Simulation summary

cadmium metastannate (CdSnO$_3$) (Pnma, no. 62) by DFT-HSE06 → calculated band gap 2.6 eV [experiment: band gap 3.0 eV (powder)]
CuC2N3 (Cmcm), interstitial Zn by r2SCAN+rVV10, against HSE06's band edges → defect's donor level, below the conduction-band bottom 1.72 eV, defect's acceptor level, above the valence-band top 3.38 eV, defect's deepest level, from the nearer band edge 1.68 eV
CoCO3 (R-3c) by DFT-r2SCAN → shear modulus 61 GPa, Young's modulus 158 GPa
GdMnO$_4$ (I4$_1$/amd, no. 141) by DFT-r2SCAN → energy of a vacancy of O in a face 2.46 eV
Cu2CdSiSe3S (Cm), (001) surface by DFT-r2SCAN (remark: may be polar) → surface energy 1.0 J/m²
SrZnAs$_2$O$_7$ (P2$_1$/c, no. 14), Mn on the Zn site by r2SCAN, against HSE06's band edges → defect's donor level, below the conduction-band bottom 2.34 eV, defect's acceptor level, above the valence-band top 4.77 eV, defect's deepest level, from the nearer band edge 2.34 eV
Ti4GeSi7 (P-1), (010) surface by the study of adsorption in BEEF-vdW (on RPBE's structures) → spread of the adsorption energy of H over BEEF-vdW's ensemble 0.16 eV, spread of the adsorption energy of S over BEEF-vdW's ensemble 0.14 eV, spread of the adsorption energy of H less that of S over BEEF-vdW's ensemble 0.25 eV
Ba$_2$Nb$_2$O$_7$ (P$\bar{1}$, no. 2), spin polarization neglected by DFT-r2SCAN → energy of formation -3.1 eV per atom
CsHg$_2$Br$_5$ (P2$_1$/m, no. 11) by DFT-r2SCAN → bulk modulus 10 GPa
Mg7BeGa16Si8As32 (I-42m), (102) surface by DFT-r2SCAN → surface energy 0.9 J/m²
AgMg$_2$GaS$_4$ (Pmn2$_1$, no. 31) by r2SCAN+rVV10 → density 3.35 g/cm³, energy above competing phases 27 meV/atom, cohesive energy 3.90 eV/atom
(11$\bar{2}$1) SmAuCd surface (P$\bar{6}$2m, no. 189) by DFT-r2SCAN → adsorption energy of O by r2SCAN -2.42 eV, adsorption energy of OOH by r2SCAN 2.14 eV, adsorption energy of O less that of OOH by r2SCAN -4.56 eV
(112) Y$_2$Ir$_2$Al surface (Immm, no. 71) by DFT (LDA) → work function 3.9 eV
Bi$_5$PS$_6$ (C2/m, no. 12) by DFT-r2SCAN → volume 26 Å³ per atom
YPd2Cu2Ag (Imm2), (101) surface by DFT-r2SCAN → surface energy 1.5 J/m²
TlO(OH) (Pnma) by DFT-r2SCAN → volume 12 Å³ per atom